Simulation summary

With MACE-MPA-0 (machine-learned potential), we obtain for MnP-type nickel germanide an average volume per atom of 13.7 Å³/atom. In experiments on it, the volume is 13.40 Å³/atom (diffraction).
Calculations on the (010) surface of YSc2In2N5 (Imm2) (4.6 Å film) with PW91 (remark: doubtful: it includes the strain energy of another functional's geometry) yield a specific surface energy of 0.81 J/m2.
With r²SCAN+D3(BJ), we obtain for ZnSnO3 (R32) a hole effective mass (harmonic mean over directions) of 1.647 m0.
With r2SCAN meta-GGA, we obtain for substitutional Sb on the Ir site in RuIrO<sub>4</sub> (Cmmm) (1 of 4 replaced) (remark: doubtful: two programs disagree under PBEsol) a substitutional energy of -1.65 eV.
With DFT (PBE), we obtain for the (11-20) face of moncheite (platinum ditelluride) (thickness t = 6.1 Å) a workfunction of 5.11 eV. As measured, PtTe2 (1T, P-3m1) has a work function of 4.65 eV (single crystal, (001) face, ultraviolet photoelectron spectroscopy).
With DFT (PBEsol), we obtain for the (010) surface of Ba3Al2Si2 (Immm) (12.5 Å film) a workfunction of 3.08 eV.
Calculations on the (11-20) surface of Y3AlN4 (R-3m) (6.7 Å film) with HSEsol yield an E<sub>vac</sub> − E<sub>CBM</sub> of 1.62 eV.
Calculations on a neutral vacancy on the Li sublattice (site 4 of 4) in Li<sub>4</sub>Rh<sub>2</sub>ZnPb (R3m) (32-atom simulation cell) with DFT-LDA yield a density of electronic states g(E) within roughly 0.4 eV on either side of the Fermi level of 0.353 states/eV per atom.
With PBE+D3, we obtain for substitutional B on the Si site (site 1 of 2) in 4H-silicon carbide (1 of 16 replaced) (remark: doubtful: it includes the strain energy of another functional's geometry) a substitutional energy of 2.39 eV.
Calculations on ordered ZnS<sub>0.2</sub>Se<sub>0.8</sub> (I-4m2) with Stillinger-Weber (force field) yield a shear modulus (VRH average) of 29.89 GPa, a Hill-averaged Young's modulus of 78.51 GPa, an elastic stiffness constant C<sub>11</sub> of 108.1 GPa, an elastic stiffness constant C<sub>12</sub> of 45.36 GPa, an elastic stiffness constant C<sub>13</sub> of 55.11 GPa and an elastic stiffness constant C<sub>33</sub> of 104.3 GPa.
With DFT (PBEsol), we obtain for the (11-20) face of SnCdTe<sub>2</sub> (R-3m) (thickness t = 8.7 Å) a specific surface energy of 0.32 J/m2.
Calculations on a (001) slab of yttrium nitride (~7 Å thick) with HSE03 yield a calculated lowest direct band-gap energy E<sub>dir</sub> of 1.067 eV.
Calculations on the (010) surface of Li2PdO2 (Immm) (7.6 Å film) with DFT (PBE) yield an average nearest-neighbour interatomic distance of 1.941 Å, a slab thickness between the outermost nuclei of 5.684 Å and a smallest interatomic separation of 1.895 Å.
With DFT-LDA, we obtain for the (100) face of Ga<sub>4</sub>AlP<sub>2</sub>As<sub>3</sub> (I-4m2) (thickness t = 7.9 Å) a valence band maximum below the vacuum level of 5.29 eV.
Calculations on the (0001) face of beta-tin nitride (thickness t = 8.6 Å) with PET-OMAD-S (machine-learned potential) yield a specific surface energy of 1.67 J/m2.
With HSE06@PBE, we obtain for HfSSe (C2/m) a calculated lowest direct band-gap energy E<sub>dir</sub> of 1.231 eV.